Calculations on CaZnSi [P63/mmc] with HSE06 yield a formation energy of -0.46 eV/atom.
With PBEsol, we obtain for Ti2Ru3P2 [R3m, No. 160] a lowest optical phonon at the zone centre (negative if imaginary) of 144.4 cm⁻¹.
Calculations on Ga4CO4 [Cmc21, No. 36] with r2SCAN+D4 (remark: doubtful) yield a hole mass (harmonic mean over directions) of 0.854 m_e.
With PBEsol, we obtain for Hf3Rh2Pt [P4/mmm, No. 123] (remark: without LO-TO splitting) a highest zone-center phonon frequency of 146 cm-1.
With PBEsol, we obtain for LaLu3Ag4O4 [I4mm, No. 107] a volume of 17.8 Å³/atom.
Calculations on L12 Ag3Mg with HSE06 yield a computed band gap of 0.00 eV.
With PBEsol, we obtain for HfZrWC2 [R3m, No. 160] a density of states within about 0.2 eV of the Fermi level of 0.327 states/eV per atom, a shear modulus (Hill average) of 126.9 GPa, a Young's modulus (Hill average) of 321.8 GPa, an elastic constant C11 of 393.0 GPa, an elastic constant C12 of 122.4 GPa and an elastic constant C13 of 154.9 GPa.
Calculations on K2CaH3F [Immm] (-0.5% biaxial strain in the (001) plane) with PET-MAD-S 1.6 (machine-learned potential) (remark: without LO-TO splitting) yield a highest zone-center phonon frequency of 1328 cm-1.
Calculations on TiSeTe [P63mc, No. 186] with r2SCAN+D3(BJ) yield a lowest optical phonon at the zone centre (negative if imaginary) of 16.79 cm⁻¹.
Calculations on Ag2MnSnSe4 [I-42m, No. 121] (with the lattice vectors of Ag2CdSnSe4) with SevenNet-l3i5 (machine-learned potential) (remark: without LO-TO splitting) yield a highest zone-center phonon frequency of 193 cm-1.
With PBEsol, we obtain for BaSr2SnN [P4/mmm, No. 123] a formation energy of -0.66 eV/atom.
With AM05, we obtain for c-BN (uniaxial [001] strain of +1.2%) (remark: without LO-TO splitting) a highest zone-center phonon frequency of 1045 cm-1. Experimentally, unstrained BN (F-43m) has a highest zone-centre phonon of 1054 cm⁻¹.
With r²SCAN, we obtain for HfZrNi4B4 [Cmmm, No. 65] a volume of 10.2 Å³/atom.
Calculations on Mg2Zn3Se4Te [Imm2, No. 44] with PET-MAD-S 1.6+D3(BJ) (machine-learned potential) yield a formation energy of -1.01 eV/atom.
Calculations on Zn2LaCu [F-43m, No. 216] with PBEsol yield a formation energy of -0.16 eV/atom.
With PBEsol, we obtain for La2NiTe [R-3m] a bulk modulus of 59 GPa.